First-principles data

geikielite (MgTiO₃); r²SCAN; B0: 183 GPa; vs experiment: bulk modulus 161 GPa (single crystal, high-pressure single-crystal X-ray diffraction)
Au₂In₂S₃Se (space group C2); r2SCANh; theoretical direct gap Eg,dir: 2.404 eV
Zr₅Ag (space group P4/mmm); PET-MAD-S 1.6 (machine-learned potential); minimum optical phonon frequency ω_min at the Γ point (imaginary modes negative): 70.43 cm^-1
Au₈SF₆ (space group R3̄); GGA-PBEsol; V/N: 15.9 Å^3/atom